formula; symmetry; system; method; remark; result; experiment
La3Al15Zr5O37; Cc, No. 9; -; MACE-MPA-0 (machine-learned potential); -; lowest optical phonon at the zone centre (negative if imaginary) 52.01 cm⁻¹; -
NbSe2; P6_3/mmc, No. 194; -; rev-vdW-DF2; -; density of states within about 0.4 eV of the Fermi level 0.623 states/eV per atom; -
C4H5N2O3P; P2_1/c, No. 14; at 2 GPa; r²SCAN+D3(BJ); -; electron effective mass 2.20 electron masses; -
Ti2FeRuCo2Al2; P-4m2, No. 115; -; MS-B86bl; -; volume 12.6 Å³ per atom; -
C18H19F2FeN6O3S2; Cc, No. 9; -; rVV10; doubtful; "lattice constant a 8.890 Å; lattice constant b 20.58 Å; lattice constant c 11.40 Å"; -
La6SiPb2; Amm2; -; DFT-PBEsol; -; density of states within about 0.2 eV of the Fermi level 0.927 states/eV per atom; -
L10 AuCu; P4/mmm, No. 123; uniaxial [110] strain of +0.8%; TPSS; -; "density of states within about 0.2 eV of the Fermi level 0.302 states/eV per atom; energy relative to the unstrained cell 0.198 meV/atom; uniaxial stress, positive in tension 0.681 GPa"; -
Pb2NbO4; I4/mmm, No. 139; -; SevenNet-0 (machine-learned potential); without LO-TO splitting; highest zone-center phonon 432 cm⁻¹; -
K2Ti4O9; C2/m, No. 12; at 8 GPa; DFT-HSE06; -; volume 12.2 Å³ per atom; -
C28H24N2O4S4; P-1, No. 2; -; r²SCAN+D3(BJ); -; volume 10.1 Å³ per atom; volume 10.78 Å³/atom (296 K, diffraction)
Zn7S3Se4; Imm2, No. 44; (001) biaxial strain, ε = +0.5%; DFT-PBEsol; -; electron effective mass 0.12 electron masses; -
MgMnMo2O8; P2, No. 3; +1% biaxial strain in (010), no Poisson relaxation; mTASK; -; largest spin moment on one atom 4.633 μB; -